Calculated properties

Formula & Space group & Functional & Remark & Formation energy [eV/atom] & experimental value \\
\hline
trigonal Sn$_{2}$S$_{3}$Se & P$\bar{3}$m1 & MACE-MPA-0+D3(BJ) (machine-learned potential) & - & -0.52 & - \\
monoclinic ZnAlSiN$_{3}$ & P2$_{1}$ & hybrid DFT (HSE06) & - & -1.08 & - \\
monoclinic ScNbSe$_{4}$ & C2/m & DFT-PBEsol & - & -0.93 & - \\
hexagonal TaNb$_{5}$N$_{6}$ & P$\bar{6}$ & PET-OMat-S (machine-learned potential) & - & -1.09 & - \\
In2Sc2Zr & I4/mmm & DFT (LDA) & doubtful: it includes the strain energy of another functional's geometry & -0.17 & - \\
Mg2Y & I4/mmm & revTPSS & - & -0.06 & Mg2Y (P63/mmc): formation enthalpy = -36.01 kJ/mol, or -0.1244 eV/atom (calorimetry) \\
monoclinic Ni$_{2}$InF$_{8}$ & C2/m & r2SCAN+rVV10 & not the ground state & -2.28 & - \\
tetragonal Mg$_{3}$SnTe$_{4}$ & P4/mmm & hybrid DFT (HSE06) & - & -0.77 & - \\
ZrNbWN3 & P-3m1 & SevenNet-l3i5 (machine-learned potential) & - & -0.96 & - \\
monoclinic Y$_{2}$Co$_{2}$RhGe & C2/m & PET-OMat-S (machine-learned potential) & - & -0.55 & - \\
YAg3P & P4mm & DFT (r2SCAN) & - & -0.42 & - \\
tetragonal Y$_{3}$ScAu$_{4}$ & P4/mmm & PET-OMat-S (machine-learned potential) & - & -0.86 & - \\